DFT results

According to HSE, Ta<sub>4</sub>IrAg<sub>3</sub> in Pmmm has an electronic density of states near the Fermi level (within about 0.2 eV) of 0.589 states/eV per atom.
In the lab, unstrained Ti3Al (P63/mmc) shows a volume of 16.72 Å³/atom (300 K, diffraction). At the GGA-PBEsol level, Ti3Al in P63/mmc (-1% biaxial strain in the (11-20) plane) shows an average volume per atom of 16 Å^3/atom.
At the r²SCAN0 level, Tl<sub>2</sub>MnF<sub>4</sub> in I4/mmm shows a magnetization M of 0.7 μB/atom.
According to MVS, HfV2C2 in R-3m (-1.5% uniaxial strain along [11-20]) has an electronic density of states near the Fermi level (within about 0.2 eV) of 0.363 states/eV per atom.
According to r²SCAN, Pb<sub>2</sub>ZrTiN<sub>4</sub> in P4mm has an average volume per atom of 15 Å^3/atom.
According to GGA-PBEsol, TiVGe in I4/mmm has an electronic density of states near the Fermi level (within about 0.2 eV) of 0.576 states/eV per atom.
At the r²SCAN+D3(BJ) level, C22H24O4 in P-1 shows an average volume per atom of 9 Å^3/atom.
According to GGA-PBEsol, La<sub>2</sub>NiGaO<sub>6</sub> in C2/m (collinear AFM, moments changing sign from one (001) plane to the next) has an average volume per atom of 11 Å^3/atom.
According to HSE, Mg<sub>4</sub>LaGe<sub>3</sub> in P4/mmm (remark: doubtful) has an elastic stiffness constant C<sub>33</sub> of 104.9 GPa.
Experimentally, C7H8N2O2 (P-1) has a = 4.462, b = 9.275, c = 10.541 Å (single crystal, 223 K, single-crystal X-ray diffraction, on the paper's own axes). According to rVV10, C<sub>7</sub>H<sub>8</sub>N<sub>2</sub>O<sub>2</sub> in P-1 has an a-axis lattice constant of 4.308 Å, a D<sub>calc</sub> of 1.465 g/cm^3 and a mean nearest-neighbor separation of 1.145 Å.
At the r²SCAN level, HfSnS<sub>2</sub>Te<sub>2</sub> in Imma shows an electronic density of states near the Fermi level (within about 0.4 eV) of 0.261 states/eV per atom.
According to GGA-PBEsol, Mn4Pt2LiCu in C222 has an enthalpy of formation of -0.2 eV per atom.
At the GGA-PBEsol level, V<sub>4</sub>CrCN<sub>4</sub> in I4mm shows a D<sub>calc</sub> of 6.306 g/cm^3, a mean nearest-neighbor separation of 1.998 Å, an a-axis lattice constant of 2.881 Å, a length of lattice vector c of 20.54 Å and a mean bond length between the V site and its 6 nearest neighbours of 2.046 Å.
At the MACE-MPA-0 (machine-learned potential) level, Mg<sub>4</sub>CuSe<sub>5</sub> in Immm shows an average volume per atom of 20 Å^3/atom.
According to HSE, Cu<sub>2</sub>CaSiS<sub>3</sub>Se in Cm has a theoretical minimum direct energy gap of 2.977 eV.
At the DFT-LDA level, RuSe<sub>2</sub> in P6<sub>3</sub>/mmc (remark: doubtful: it includes the strain energy of another functional's geometry) shows an E − E<sub>pyrite</sub> of 385.8 meV atom⁻¹.
According to optPBE-vdW, Ga<sub>7</sub>P<sub>2</sub>Bi<sub>2</sub>Sb<sub>3</sub> in R3m (pressure: 8 GPa) has an average volume per atom of 25 Å^3/atom.
At the r²SCAN+rVV10 level, GaScN<sub>2</sub> in P-3m1 shows an electron band mass of 0.24 m_0.
According to HSE, GdNi2P2 in I4/mmm (remark: doubtful: the run may have ended in a false, metastable or unconverged electronic or spin state) has a magnetization M of 1.4 μB/atom.
According to r²SCAN, TaNbB3 in Amm2 (+1.5% uniaxial strain along [010]) has an a-axis lattice constant of 3.111 Å, a unit-cell edge length b of 3.352 Å, a length of lattice vector c of 19.37 Å, a D<sub>calc</sub> of 10.07 g/cm^3, a mean nearest-neighbor separation of 2.047 Å and a shortest Nb–neighbor distance in the first coordination shell of 2.375 Å.
At the evGW0@r²SCAN level, RbZnInCl<sub>6</sub> in P312 shows a theoretical minimum direct energy gap of 6.930 eV.
According to GGA-PBEsol, TiCu<sub>2</sub> in Cmcm has an electronic density of states near the Fermi level (within about 0.2 eV) of 0.550 states/eV per atom.
According to GGA-PBEsol, PdPbS in Pca2<sub>1</sub> has an enthalpy of formation of -0.4 eV per atom.
According to MS-PBEl, SrS<sub>4</sub> in C2/c has an electronic density of states near the Fermi level (within about 0.2 eV) of 0.467 states/eV per atom.
According to DFT-LDA, half-Heusler TiPtGe (-0.75% strain applied along the [110] axis) has a theoretical minimum direct energy gap of 1.716 eV.
According to MACE-MPA-0 (machine-learned potential), Ta<sub>7</sub>Cr<sub>6</sub> in R-3m has a lowest ω<sub>opt</sub>(Γ) (< 0 if imaginary) of 44.94 cm-1.
According to PET-OMat-S (machine-learned potential), Ba5Sn in P4/mmm has an enthalpy of formation of -0.2 eV per atom.
At the GGA-PBEsol level, V<sub>4</sub>FeO<sub>4</sub> in I4/m (remark: doubtful) shows an average volume per atom of 10 Å^3/atom.
Experimentally, Sn2TiO4 (P42/mbc) has a band gap of 1.5 eV (powder, surface photovoltage spectroscopy). According to DD-RSH-CAM, Sn<sub>2</sub>TiO<sub>4</sub> in P4<sub>2</sub>/mbc has a theoretical minimum direct energy gap of 2.301 eV.
At the rSCAN level, Pb2HfO4 in I4/mmm shows an enthalpy of formation of -2.3 eV per atom.
According to r²SCAN, Ba<sub>3</sub>Ga<sub>4</sub>Ge<sub>2</sub> in C2/m has a mean bond length between the Ge site and its 3 nearest neighbours of 2.541 Å.
At the MACE-MPA-0+D3(BJ) (machine-learned potential) level, Mg2ZrPbO6 in R3 shows an average volume per atom of 12 Å^3/atom.